Simulation summary

| formula | space group | case | method | remark | result | expt. |
|---|---|---|---|---|---|---|
| Ag5InAsO6 | P312 | - | WC | - | DOS within ~0.4 eV of EF 0.137 states/eV per atom | - |
| Sb3O7F | Cmmm | +1% biaxial strain in the (010) plane | PBEsol | - | DOS within ~0.4 eV of EF 0.115 states/eV per atom | - |
| CrVO4-type FePO4 | - | spin-polarized, FM | PBEsol | - | DOS within ~0.4 eV of EF 0.217 states/eV per atom; spin polarisation of the electronic states near the Fermi level -26.47 %; highest spin moment of any atom 3.690 μB | FePO4 (Pnma): ordered moment = 4.15 μB (for Fe, at 2 K, by neutron diffraction, on a powder) |
| C14 ScFe2 | - | +2% (0001) biaxial strain, out-of-plane dimension fixed | LDA | - | DOS within ~0.4 eV of EF 1.109 states/eV per atom; spin polarisation of the electronic states near the Fermi level -1.29 %; highest spin moment of any atom 1.381 μB | - |
| Zr4Nb2C3N3 | P3m1 | - | PBE | - | DOS within ~0.4 eV of EF 0.301 states/eV per atom | - |
| Hf3Ti4N7 | R-3m, rhombohedral | (0001) in-plane biaxial strain of -0.8% | PBE | - | DOS within ~0.4 eV of EF 0.379 states/eV per atom; strain-induced change in total energy 2.144 meV/atom; average in-plane stress (tensile positive) -3.981 GPa | - |
| L10 PdFe | P4/mmm, tetragonal | magnetic moments reversed on every other (001) plane | PBE | - | DOS within ~0.4 eV of EF 0.999 states/eV per atom; highest spin moment of any atom 2.951 μB | PdFe (P4/mmm): ordered moment = 3.01 μB (for Fe, extrapolated from room temperature to 0 K, by neutron diffraction) |
| InB5As6 | Amm2, orthorhombic | 6 GPa | LDA | - | DOS within ~0.4 eV of EF 0.149 states/eV per atom | - |
| VTaC2 | P-6 | at 5 GPa | WC | doubtful: the average over energy may be far from the value at the Fermi level itself, and can even change the other way | DOS within ~0.4 eV of EF 0.467 states/eV per atom | - |
| Mo2CrN3 | Cmc21, orthorhombic | - | PBE | - | DOS within ~0.4 eV of EF 0.632 states/eV per atom | - |
| SbBP2 | P3m1 | at 4.5 GPa | rSCAN | - | DOS within ~0.4 eV of EF 0.270 states/eV per atom | - |
| Hf3Ti5Si8 | Pmm2, orthorhombic | 5 GPa | LDA | - | DOS within ~0.4 eV of EF 0.521 states/eV per atom | - |
| Sb | R-3m, rhombohedral | - | r2SCAN+D3(BJ) | doubtful | DOS within ~0.4 eV of EF 0.440 states/eV per atom | - |
| HfWO4 | Pc, monoclinic | 7.5 GPa | r2SCAN | - | DOS within ~0.4 eV of EF 0.299 states/eV per atom | - |
| NbO2 | C2/m, monoclinic | (001) in-plane biaxial strain of +1.5% | PBE | doubtful: the average over energy may be far from the value at the Fermi level itself, and can even change the other way | DOS within ~0.4 eV of EF 0.318 states/eV per atom | - |
| Ga6PNAs3Sb | Cm, monoclinic | (010) in-plane biaxial strain of -1% | PBE | - | DOS within ~0.4 eV of EF 0.086 states/eV per atom; strain-induced change in total energy 1.885 meV/atom; average in-plane stress (tensile positive) -1.440 GPa | - |
| KFe2S6 | Fd-3m, cubic | lattice fixed to that of KOs2S6 | PBE | - | DOS within ~0.4 eV of EF 0.866 states/eV per atom; spin polarisation of the electronic states near the Fermi level -30.65 %; highest spin moment of any atom 2.057 μB | - |
| Au2In2SnSb | Pmm2, orthorhombic | - | PBE | - | DOS within ~0.4 eV of EF 0.409 states/eV per atom | - |
| Ti3ReS7Te | P3m1, trigonal | - | PBEsol | - | DOS within ~0.4 eV of EF 0.636 states/eV per atom; highest spin moment of any atom 0.004 μB | - |
| Mn2Pt2GaBi | R3m | spins alternating (0001) planes | PBE | - | DOS within ~0.4 eV of EF 0.600 states/eV per atom; spin polarisation of the electronic states near the Fermi level -14.18 %; highest spin moment of any atom 3.963 μB; energy relative to the FM-initialized state 53.32 meV per Mn atom | - |
| CoAg2Al3 | P3m1, trigonal | spin-polarized, FM | PBEsol | - | DOS within ~0.4 eV of EF 0.573 states/eV per atom; spin polarisation of the electronic states near the Fermi level -29.56 %; highest spin moment of any atom 1.062 μB | - |
| Co2AgPd | P2/m, monoclinic | spin-polarized, FM | PBE | - | DOS within ~0.4 eV of EF 1.169 states/eV per atom; spin polarisation of the electronic states near the Fermi level -74.65 %; highest spin moment of any atom 1.904 μB | - |
| Hf4Ni3P8 | P-4m2, tetragonal | - | PBE | - | DOS within ~0.4 eV of EF 0.383 states/eV per atom | - |
| V2WMoTe8 | P3m1, trigonal | (0001) in-plane biaxial strain of +0.5% | revTPSS | - | DOS within ~0.4 eV of EF 0.306 states/eV per atom; spin polarisation of the electronic states near the Fermi level -16.43 %; highest spin moment of any atom 0.936 μB | - |